* trigonal tellurium [P3121, no. 152], under biaxial strain of +1.5% in the (11-20) plane: PET-MAD-S 1.6+D3(BJ) (machine-learned potential) V/N 35.2 Å³ per atom; vs experimental value: unstrained Te (P3121): volume = 34.00 Å³/atom (diffraction)
* Ge2SiCN4O2 [P1]: PBEsol V/N 11.0 Å³ per atom
* trivanadium tetrasulfide (V3S4) [P63/m, no. 176], +1.6% strain applied along the [11-20] axis: CHGNet 0.3.0 (machine-learned potential) V/N 16.7 Å³ per atom; vs experimental value: unstrained V3S4 (P63/m): volume = 16.89 Å³/atom (100 K, diffraction)
* BaO6Ru2Sr [Amm2, no. 38]: MACE-MPA-0 (machine-learned potential) V/N 13.2 Å³ per atom